crystal	symmetry	case	functional	remark	result	measured
cerium copper oxide (Ce2CuO4)	Cmce, No. 64	-	DFT (PBEsol)	-	volume 13.0 Å³/atom	-
rubidium yttrium lutetium fluoride (RbYLuF7)	Amm2, No. 38	at the lattice parameters of CsYLuF7	HSE06 hybrid DFT	-	computed smallest direct gap 8.657 eV	-
zinc copper antimonide (ZnCuSb2)	Amm2, No. 38	-	DFT (PBEsol)	-	bulk modulus 54 GPa	-
ordered Sc0.6Al0.4N	R-3m, No. 166	-	GW (G₀W₀@r2SCAN)	-	computed band gap 1.57 eV	-
tetragonal perovskite potassium niobate	-	under uniaxial strain of -1.5% in the [001] direction	rSCAN	-	volume 12.8 Å³/atom	unstrained KNbO3 (P4mm): volume = 12.98 Å³/atom (diffraction)
silver thallium iodide (AgTlI2)	I4/mcm, No. 140	-	DFT-LDA	-	computed smallest direct gap 1.414 eV	-
BiSb3O8	C2, No. 5	-	r2SCAN+D3(BJ)-ATM	doubtful: it includes the strain energy of another functional's geometry	formation energy -1.55 eV/atom	-
molybdenum diarsenide (MoAs2)	C2/m, No. 12	(001) in-plane biaxial strain of -0.8%	r2SCAN meta-GGA	without LO-TO splitting	highest zone-center phonon 310 cm-1	-
intermetallic Y3ZnAl2	P4/mmm, No. 123	at the lattice parameters of Sc3ZnAl2	DFT (PBEsol)	-	resistivity times mean free path, ρλ (along c) 28.98 10⁻¹⁶ Ω m²	-
TaMo3CN	Imm2, No. 44	-	DFT (PBEsol)	-	formation energy -0.40 eV/atom	-
BaZnTe2O7	Ama2, No. 40	(001) in-plane biaxial strain of -1%	MACE-MPA-0 (machine-learned potential)	-	volume 14.8 Å³/atom	unstrained BaZnTe2O7 (Ama2): volume = 14.12 Å³/atom (296 K, diffraction)
iridium monoboride (IrB)	P-6m2, No. 187	-	r2SCAN+SOC	-	density of states within about 0.2 eV of the Fermi level 0.372 states/eV per atom	-
ditantalum silicide (Ta2Si)	I4/mcm, No. 140	(001) in-plane biaxial strain of -1.5%	HSE06 hybrid DFT	-	lowest optical phonon at the zone centre (negative if imaginary) 78.14 cm⁻¹	-
α-NSe	-	2 GPa	HSE06+D3(BJ)	-	volume 15.8 Å³/atom	-
intermetallic PtNi2Al3	P4/mmm, No. 123	-	PET-OMat-S (machine-learned potential)	-	lowest optical phonon at the zone centre (negative if imaginary) 82.41 cm⁻¹	-
intermetallic AlCo2Ni	P4/mmm, No. 123	-	DFT (PBEsol)	-	lowest optical phonon at the zone centre (negative if imaginary) 187.8 cm⁻¹	-